Simulation summary

## Cs₂NaInCl₄ (P2/m, #10)
SevenNet-l3i5 (machine-learned potential) results
remark: without LO-TO splitting
highest zone-center phonon: 158 cm⁻¹

## Al5As3Sb2 (Imm2), +1% biaxial strain in the (001) plane
r²SCAN results
lattice constant a: 4.199 Å
lattice constant b: 21.05 Å
lattice constant c: 5.799 Å
density: 3.909 g/cm³
mean distance to the nearest neighbour: 2.506 Å
shortest distance from Al to its first shell of neighbours: 2.471 Å

## Ni₆SiAs (P4/mmm, #123)
GGA-PBEsol results
formation energy: -0.37 eV per atom

## AcAgOSe (P4/nmm, #129)
GGA-PBEsol results
electron effective mass: 0.17 electron masses

## Cr₃Si (Fm3̄m, #225)
GGA-PBEsol results
volume: 11.2 Å³ per atom
measured: Cr3Si (Pm-3n): volume = 11.81 Å³/atom (diffraction)

## Nb6C3N2 (C2/m)
HSE results
density of states within about 0.4 eV of the Fermi level: 0.310 states/eV per atom

## Be2TeO (Cm)
r²SCAN results
volume: 16.7 Å³ per atom

## Ti₃IrAgIn₃ (P6̄, #174)
BEEF-vdW results
remark: doubtful: the average over energy may be far from the value at the Fermi level itself, and can even change the other way
density of states within about 0.2 eV of the Fermi level: 0.892 states/eV per atom